Volume: theory against experiment

Pr2Zn5Sn (Cmcm): calculated: DFT (r2SCAN) 20.91 Å³/atom | expt.: 21.02 Å³/atom (200 K, diffraction)
marcasite-type NaO2: calculated: DFT (r2SCAN) 13.16 Å³/atom; DFT-PBEsol 12.3 Å³/atom; DFT-PBE 13.94 Å³/atom | expt.: 13.53 Å³/atom (diffraction)
Sr2TaN3 (C2/c): calculated: DFT (r2SCAN) 17.78 Å³/atom; DFT-PBEsol 17.37 Å³/atom; hybrid DFT (HSE06) 17.78 Å³/atom | expt.: 17.68 Å³/atom (diffraction)
banalsite (Na2BaAl4Si4O16) (Iba2): calculated: DFT (r2SCAN) 13.23 Å³/atom | expt.: 13.29 Å³/atom (diffraction); 13.17 Å³/atom (diffraction)
RbLiN2H4S2O6 (P-1): calculated: DFT (r2SCAN) 12.02 Å³/atom | expt.: 12.10 Å³/atom (diffraction)
Ni2B (I4/mcm): calculated: hybrid DFT (HSE06) 8.505 Å³/atom; DFT-PBEsol 8.489 Å³/atom; PBE0 8.49 Å³/atom | expt.: 8.82 Å³/atom (diffraction)
Nb4O5 (P42/nmc): calculated: BEEF-vdW 12.13 Å³/atom; DFT-PBEsol 11.65 Å³/atom; DFT (r2SCAN) 11.86 Å³/atom | expt.: 11.83 Å³/atom (diffraction)
Cu3Au-type Nb3Si: calculated: DFT-PBEsol 16.3 Å³/atom; DFT (r2SCAN) 16.7 Å³/atom; DFT (LDA) 16.27 Å³/atom | expt.: 18.79 Å³/atom (diffraction)
CuP4O11 (P-1): calculated: DFT (r2SCAN) 12.32 Å³/atom; r2SCAN+U 12.35 Å³/atom | expt.: 12.28 Å³/atom (diffraction)
cubic GaV4S8: calculated: DFT (r2SCAN) 17.57 Å³/atom; hybrid DFT (HSE06) 18.37 Å³/atom; DFT-PBEsol 16.72 Å³/atom | expt.: 17.34 Å³/atom (diffraction)
AlB2-type MoB2: calculated: DFT (LDA) 8.464 Å³/atom; hybrid DFT (HSE06) 8.605 Å³/atom; DFT-PBEsol 8.624 Å³/atom | expt.: 8.14 Å³/atom (diffraction); 8.27 Å³/atom (diffraction); 8.36 Å³/atom (diffraction)
Cs2HgSn3Se8 (P212121): calculated: DFT-PBE 37.78 Å³/atom; hybrid DFT (HSE06) 37.11 Å³/atom; DFT (LDA) 30.7 Å³/atom | expt.: 33.20 Å³/atom (293 K, diffraction)
Rb2LiFeF6 (R-3m): calculated: PBE+U 15.1 Å³/atom | expt.: 14.37 Å³/atom (diffraction)
PbNiF6 (R-3): calculated: DFT-PBEsol 13.64 Å³/atom; DFT-PBE 16.1 Å³/atom; hybrid DFT (HSE06) 14.45 Å³/atom | expt.: 13.71 Å³/atom (diffraction)
Pr2MoTe4O14 (P-1): calculated: DFT (r2SCAN) 16.33 Å³/atom | expt.: 16.03 Å³/atom (293 K, diffraction)
Ba2Co2ClF7 (P21/m): calculated: r2SCAN+U 15.89 Å³/atom | expt.: 15.86 Å³/atom (diffraction)